Calculated properties

Compound & Space group & System & Method & Remark & Result & experiment \\
\hline
rhombohedral Nd$_3$Th$_4$N$_7$ (neodymium thorium nitride) & R3, No. 146 & - & GGA-PBEsol & - & heat of formation -1.6 eV atom⁻¹ & - \\
NaSr2Al(CN2)4 & Pban & - & HSEsol & - & calculated energy band gap 5.0 eV & - \\
orthorhombic CuAl$_4$ intermetallic & Cmmm, No. 65 & - & r²SCAN & - & ratio of the two largest principal plasma energies (smaller/larger) 0.96; α$_{sol}$ (flat surface) 18 %; visible light transmittance of a film 10 nm thick 12 %; −ε′/ε″ (350 nm) 1.90; reflectance at 350 nm 80 %; reflectance difference between polarizations at 350 nm 2 points & - \\
monoclinic DyInI$_3$Cl & P2$_1$/c, No. 14 & - & r2SCAN+rVV10 & 4f moments left out & net magnetic moment μ 0.0 μB/atom & - \\
ScZr6N8 & Fm-3m & - & r2SCAN with the coupling to phonons & - & Sommerfeld constant from r2SCAN with any spin-orbit coupling correction included 8.08 mJ/(mol K²) & - \\
orthorhombic PbSn$_2$O$_5$ (lead tin oxide) & Pbam, No. 55 & - & r²SCAN & - & G 52 GPa; Young's modulus (Y) 136 GPa & - \\
Y3Ag3Sb4 & I-43d & - & r2SCAN+rVV10 & - & compression modulus 78 GPa & - \\
orthorhombic Mg$_4$GeSi & Cmmm, No. 65 & - & r²SCAN & - & V/N 25 Å³/atom & - \\
orthorhombic Ba$_2$AgO$_3$ (barium silver oxide) & Immm, No. 71 & - & GGA-PBEsol & - & V/N 18 Å³/atom & - \\
cubic NH$_4$Ga$_4$F$_{12}$ & I$\bar{4}$3m, No. 217 & - & r²SCAN & - & heat of formation -2.2 eV atom⁻¹ & - \\
monoclinic Pr$_2$IBrCl$_4$ & Pm, No. 6 & - & r2SCAN+rVV10 & - & compression modulus 38 GPa & - \\
tetragonal LaZnPO & P4/nmm, No. 129 & - & r2SCAN with independent particles and HSE06's gap & - & variation of the optical absorption onset with polarisation 0.52 eV; ε$_∞$ (IPA) 7.99; theoretical maximum solar cell efficiency for a film 500 nm thick 6.0 %; linear absorption coefficient at a wavelength of 589 nm 0.07 per μm & - \\
tetragonal Cu$_4$MoO$_5$ (copper molybdenum oxide) & I$\bar{4}$, No. 82 & - & r2SCAN+rVV10 & - & heat of formation -1.1 eV atom⁻¹ & - \\
orthorhombic BaSrZn$_2$O$_4$ (barium strontium zinc oxide) & Amm2, No. 38 & - & r2SCAN, of the electrons alone, at long wavelengths & - & birefringence 0.078; optical index n 2.002 & - \\
TcGa₂Sn & #14 & - & r2SCAN+rVV10 & - & theoretical density 7.58 g/cm^3; cohesive energy 4.26 eV atom⁻¹ & - \\
rhombohedral Ca$_2$SeS & R$\bar{3}$m, No. 166 & - & HSE & - & calculated direct band gap 3.97 eV & - \\
rhombohedral Ca$_5$Si$_3$C$_3$ & R$\bar{3}$, No. 148 & - & a learned potential, on a structure that the potential relaxed and DFT didn't & - & volume of the MLFF-optimized structure without DFT optimization 23.44 Å³/atom; E$_f$ (MLIP energy and geometry, not DFT-relaxed) 0.077 eV atom⁻¹; MLIP energy above competing phases (MLIP-relaxed structure, no DFT relaxation) 478 meV per atom & - \\
monoclinic Sn$_2$As$_5$ (tin arsenide) & C2/m, No. 12 & temperature: 300 & HSE & - & κ$_{ph}$ at 300 K along the most thermally conductive direction, from the BTE at the HSE06 level 16.53 W/m-K; directionally averaged lattice thermal conductivity κ$_L$ of the isotopically pure crystal at 300 K from the HSE06 phonon BTE 7.15 W/m-K; τ$_{4ph}$⁻¹/τ$_{tot}$⁻¹ for heat-carrying phonons at T = 300 K (HSE06, Boltzmann equation) 10.3 %; MFP below which phonons contribute 50% of κ$_{lat}$ at 300 K (HSE06, BTE) 41.6 nm; κ$_L$ along a at 300 K (HSE06, BTE) 2.77 W/m-K; lattice thermal conductivity along the b axis at 300 K from the Boltzmann transport equation with HSE06 16.53 W/m-K & - \\
triclinic iridium ditelluride & P$\bar{1}$, No. 2 & - & vdW-DF-cx & - & V/N 24 Å³/atom & IrTe2 (C2): volume 23.77 Å³/atom (100 K, diffraction) \\
monoclinic Zn$_8$CrSn$_3$O$_2$N$_{10}$ & Pc, No. 7 & - & r²SCAN & - & theoretical density 6.09 g/cm^3; decomposition energy ΔE$_d$ (compound minus competing phases) 34 meV per atom; cohesive energy 3.63 eV atom⁻¹ & - \\
chalcopyrite ZnSiSb$_2$ & - & temperature: 300, mass of: Si, mass: 118.7 & Boltzmann equation in r2SCAN, with Si's mass set to 118.7 & - & average lattice thermal conductivity at 300 K (BTE, r2SCAN) with the atomic mass of one element changed 17.35 W/m-K; largest principal value of the r2SCAN BTE lattice thermal conductivity tensor at 300 K with the mass of one element artificially altered 17.83 W/m-K; lattice thermal conductivity along the least conductive direction at 300 K (BTE, r2SCAN, one element's atomic mass modified) 17.11 W/m-K; ratio of maximum to minimum directional lattice thermal conductivity at 300 K from the Boltzmann transport equation with r2SCAN and an altered atomic mass for one element 1.04; isotopically pure average lattice thermal conductivity at 300 K (r2SCAN, BTE, one element's mass changed) 17.75 W/m-K; average frequency-normalised phonon broadening at 300 K from Boltzmann transport in r2SCAN with a modified mass for one element 0.68 % & - \\
trigonal Mg$_{11}$N (magnesium nitride) & P$\bar{3}$m1, No. 164 & - & phonons alone in r2SCAN, at 300 K & - & electronic mean free path ℓ at T = 300 K calculated with r²SCAN 14.4 nm & - \\
rhombohedral CdSn$_2$I$_6$ (cadmium tin iodide) & R$\bar{3}$, No. 148 & - & HSE & - & calculated energy band gap 2.7 eV & - \\
cubic LiPtAl$_2$ intermetallic & Fm$\bar{3}$m, No. 225 & - & GGA-PBEsol & - & theoretical density 7.73 g/cm^3; density of states at the Fermi level 0.24 per eV per atom & - \\